First-principles data

half-Heusler lanthanum platinum bismuthide
functional: PBEsol
V/N: 26.9 Å^3/atom

In3B2AsSb4 (space group R3m)
functional: PBEsol
V/N: 26.2 Å^3/atom

trigonal Mo₂RuAl₉ (space group P312)
functional: PET-MAD-S 1.6 (machine-learned potential)
V/N: 14.9 Å^3/atom

tetragonal Ti₂WNi (space group P4/mmm)
functional: r2SCAN
V/N: 14.7 Å^3/atom

InAl3AsSb3 (space group Amm2)
functional: r2SCAN
V/N: 29.1 Å^3/atom

orthorhombic ordered CaZnSi₀.₇₅Ge₀.₂₅ (space group Imm2)
functional: PBEsol
V/N: 20.5 Å^3/atom

orthorhombic InGaO₃ (space group Pcca)
functional: MACE-MPA-0+D3(BJ) (machine-learned potential)
V/N: 12.4 Å^3/atom
measured: InGaO3 (P63/mmc): volume = 11.42 Å³/atom (diffraction)

orthorhombic ordered Sc₀.₇₅Ga₀.₂₅N (space group Cmmm)
functional: HSE06
V/N: 10.9 Å^3/atom

Zn3PtSn8 (space group Pm-3m)
functional: vdW-DF3-opt1
V/N: 23.9 Å^3/atom

orthorhombic CuAgWS₄ (space group I222)
functional: LDA
V/N: 20.9 Å^3/atom

Zn2Sn2Se3Te (space group Cm)
functional: r2SCAN
V/N: 29.8 Å^3/atom

hexagonal MgAlB₄ (space group P6/mmm), periodic 2/2 multilayer
functional: r2SCAN
V/N: 8.9 Å^3/atom

tetragonal Rb₄OBr₂ (space group I4/mmm)
functional: optPBE-vdW
V/N: 37.2 Å^3/atom
measured: volume = 36.52 Å³/atom (diffraction)

rhombohedral ordered Ba₀.₅Sr₀.₅F (space group R3̄m), under biaxial strain of +3% in the (0001) plane
functional: BLYP
V/N: 30.6 Å^3/atom

monoclinic Na₂CuAg₃Cl₆ (space group C2), under biaxial strain of -3.6% in the (100) plane
functional: r2SCAN
remark: doubtful: the cell's symmetry or starting geometry may have kept it from a lower structure
V/N: 25.4 Å^3/atom

tetragonal NaBaTeF (space group P4/nmm)
functional: r2SCAN+D3(BJ)-ATM
V/N: 27.2 Å^3/atom